O-form phosphorus(V) oxide by HSE06 => V/N 13.1 Å^3/atom; vs expt.: volume = 12.45 Å³/atom (diffraction)
Au2SiTe3 [Cc] by r2SCAN+rVV10 => computed energy band gap 1.06 eV
AlBPN [R3m], (11-20) face by r2SCAN+rVV10 => surface energy 1.78 J/m2
W3MoTe2Se6 [R3m] by r2SCAN+rVV10 => volumetric mass density 8.61 g/cm³, signed distance to the hull of all other phases (positive above) 28 meV per atom, E_coh 4.85 eV/atom